PtNiGeSi (space group Pm), +2% biaxial strain in the (010) plane, other dimensions held by PBE → D(E) averaged from about 0.2 eV below to about 0.2 eV above EF 0.383 states/eV per atom, elastic strain energy 11.52 meV/atom, mean in-plane normal stress in the tension-positive convention 6.045 GPa
2H-WSSe (space group No. 186) by HSE06 → calculated smallest direct gap 2.232 eV [experiment: WSSe (alloy, P63/mmc): optical gap = 1.77 eV (1 layer, micro-photoluminescence peak)]
Co2PtO4 (space group Imma) by PBEsol (remark: not the ground state) → D(E) averaged from about 0.4 eV below to about 0.4 eV above EF 0.782 states/eV per atom, spin polarisation near the Fermi level -60.66 %, maximum site-projected spin moment 2.432 μB
grattarolaite (Fe3PO7) (space group No. 160), -2.25% biaxial strain in the (0001) plane by PBEsol (remark: not the ground state) → lowest zone-center optical phonon frequency (negative if imaginary) -37.23 cm⁻¹
ordered PbZr0.5Ti0.5O3 (space group No. 25) by PBEsol → calculated bandgap 2.2 eV
Ba2FeNbO6 (space group No. 123) by r²SCAN (remark: not the ground state) → cell parameter a 4.033 Å, c-axis length 8.268 Å, density 6.412 g/cm^3, average nearest-neighbor distance ⟨dNN⟩ 2.150 Å, shortest Nb–X distance (X in the first shell) 1.959 Å, longest Nb bond length in the first coordination shell 2.017 Å
Sn (space group Pm-3m) by LDA → atomic volume 28 Å3/atom [experiment: Sn (I41/amd): volume = 27.05 Å³/atom (diffraction)]
ordered Sc0.5Al0.5N (space group No. 123), -0.8% biaxial strain in the (100) plane by r²SCAN+D3(BJ) → elastic strain energy 2.297 meV/atom, mean in-plane normal stress in the tension-positive convention -4.708 GPa